Crystal; Symmetry; Case; measured; Method; Result
Hf3P; P42/n; (001) surface; -; r²SCAN; specific surface energy 2.1 J/m2
Zn₆Nb₇(112̄0) surface; R3̄m, no. 166; -; -; r²SCAN; vacuum work function 4.5 eV
HfSc; Pmma, no. 51; -; -; r²SCAN; "area-averaged γ of the equilibrium crystal shape (ECS) 1.62 J/m2; percentage area of the main crystallographic form in the equilibrium habit 26 %; particle flatness (Wulff model) 1.069; equilibrium crystal shape (ECS) elongation 1.05; sphericity of the equilibrium crystal shape 0.96; formation energy E_f of 5 nm NPs 0.339 eV per atom"
PdSc; Pm3̄m, no. 221; -; formation enthalpy -178 kJ/mol (give or take 0.023, by direct synthesis calorimetry); r²SCAN; ΔEf -0.9 eV per atom
ZrY₂N₃; Immm, no. 71; -; -; r²SCAN; B0 199 GPa
AuZn₁₆Ag₇B₈O₃₂; I4̄2m, no. 121; NM calculation; -; r2SCANh; mass density 6.52 g/cm^3
AsTe16Se7O56; Cm; -; -; HSE06+D3; ΔEf -0.8 eV per atom
LaY3O6; Ia-3; -; -; the study of doping limits (r2SCAN, against HSE06's band edges); "EC − EF at the n-type doping limit 0.33 eV; p-type doping limit above the VBM 0.65 eV"